compound & space group & case & functional & result & observed \\
\hline
Al$_{4}$InP$_{4}$As & #82 & - & RS-DDH & calculated min. direct gap 2.726 eV & - \\
TiPt2S5Se & P3m1 & +2% biaxial strain in the (0001) plane, other dimensions held & M06-SX & calculated min. direct gap 1.239 eV & - \\
α-tetrafluoromethane & #15 & (001)-plane biaxial strain: +1.5%, cell clamped out of plane & r2SCAN+D3(BJ) & calculated min. direct gap 10.46 eV & - \\
GaIn$_{3}$Te$_{2}$Se$_{2}$ & #160 & -1.2% biaxial strain parallel to (0001) & HSE06+D3 & calculated min. direct gap 0.797 eV; E$_{strain}$ 2.011 meV per atom; ⟨σ$_{∥}$⟩ (tension positive) -1.468 GPa & - \\
ordered Sn$_{0.5}$Si$_{0.5}$O$_{2}$ & #65 & - & mBJ & calculated min. direct gap 3.602 eV & - \\
CdMg$_{3}$CsP$_{3}$ & #25 & - & hybrid DFT (HSE06) & calculated min. direct gap 2.114 eV & - \\
Al$_{4}$InAs$_{4}$Sb & #119 & +0.8% biaxial strain parallel to (001) & hybrid DFT (HSE06) & calculated min. direct gap 1.623 eV; E$_{strain}$ 0.958 meV per atom; ⟨σ$_{∥}$⟩ (tension positive) 0.822 GPa & - \\
CaSr$_{2}$Br$_{6}$ & #12 & -0.75% axial strain in the [001] direction & HSE06+D3 & calculated min. direct gap 5.466 eV; E$_{strain}$ 0.158 meV per atom; uniaxial stress σ (positive in tension) -0.227 GPa & - \\
HgSnPb$_{3}$Te$_{5}$ & #160 & - & GW (G0W0@r2SCAN) & calculated min. direct gap 0.677 eV & - \\
SnGeSeTe & P21/m & - & PBE0 & calculated min. direct gap 1.040 eV & - \\
Al$_{2}$Ca$_{2}$Se$_{5}$ & #164 & - & rev-vdW-DF2 & calculated min. direct gap 0.703 eV & - \\
chalcopyrite magnesium silicon arsenide & - & shear strain of +2.25% between the [100] and [001] directions & DFT-PBEsol & calculated min. direct gap 1.031 eV & unstrained MgSiAs2 (I-42d): band gap 1.83 eV \\
AlSb & F-43m & - & B3LYP & calculated min. direct gap 2.743 eV & smallest direct gap 2.22 eV (300 K, optical) \\
2H-germanium carbide & - & (0001)-plane biaxial strain: -2.25%, cell clamped out of plane & GLLB-SC & calculated min. direct gap 4.665 eV & - \\
C$_{2}$H$_{7}$N$_{3}$S$_{2}$ & #2 & pressurized to 2 GPa & SOGGA & calculated min. direct gap 1.367 eV & - \\
ordered In$_{0.75}$Ga$_{0.25}$Se & #156 & -2.4% axial strain in the [11-20] direction & rev-vdW-DF2 & calculated min. direct gap 0.281 eV & - \\
titanite-type CaGe2O5 & C2/c & +2.4% biaxial strain in the (100) plane, other dimensions held & rMS-RPBEl & calculated min. direct gap 2.583 eV & - \\
Sn$_{2}$CaPbO$_{6}$ & #123 & - & DFT-PBEsol & calculated min. direct gap 1.582 eV & - \\
Hg$_{3}$Mg$_{2}$BaO$_{6}$ & #12 & - & evGW0@PBEsol & calculated min. direct gap 3.498 eV & - \\
Ruddlesden-Popper ZrBa$_{2}$O$_{4}$ & #139 & - & LAK & calculated min. direct gap 3.912 eV & - \\
ZnMg$_{2}$Se$_{2}$Te & #119 & - & evGW@r2SCAN & calculated min. direct gap 3.478 eV & - \\
Au$_{4}$Si$_{2}$TeSe$_{5}$ & #8 & cell parameters taken from Ag$_{4}$Si$_{2}$TeSe$_{5}$ & hybrid DFT (HSE06) & calculated min. direct gap 0.358 eV & - \\
Pb2SeTe & Cm & - & hybrid DFT (HSE06) & calculated min. direct gap 1.271 eV; directional harmonic mean hole mass ⟨1/m$_{h}$*⟩⁻¹ 0.187 m0; median of the optical transition energies 2.930 eV & PbSe0.5Te0.5 (alloy, Fm-3m): band gap 0.3 eV (300 K, optical gap) \\
Zn$_{2}$PbSrO$_{2}$S$_{2}$ & #156 & +1.2% axial strain in the [11-20] direction & DD-r2SCANH & calculated min. direct gap 3.785 eV; median of the optical transition energies 7.495 eV & - \\
ZnHg$_{3}$Cd$_{2}$S$_{6}$ & #8 & pressurized to 4 GPa & hybrid DFT (HSE06) & calculated min. direct gap 1.380 eV & - \\
C4H10 & P21/c & at 1 GPa & HISS & calculated min. direct gap 9.522 eV & - \\
CN$_{6}$O & #62 & - & HSE06+D3(BJ) & calculated min. direct gap 4.896 eV; median of the optical transition energies 7.794 eV & - \\
AgP$_{3}$O$_{8}$ & #12 & - & TPSS & calculated min. direct gap 3.342 eV & - \\
Al$_{8}$N$_{4}$AsP$_{3}$ & #8 & - & hybrid DFT (HSE06) & calculated min. direct gap 0.723 eV & - \\
Ga5BP4Sb2 & Pmm2 & - & hybrid DFT (HSE06) & calculated min. direct gap 0.519 eV & - \\
Zn$_{3}$MgCd$_{2}$S$_{6}$ & #6 & - & hybrid DFT (HSE06) & calculated min. direct gap 2.800 eV & - \\
Cd2Be2SeTe3 & P3m1 & - & hybrid DFT (HSE06) & calculated min. direct gap 1.536 eV; directional harmonic mean hole mass ⟨1/m$_{h}$*⟩⁻¹ 0.338 m0 & - \\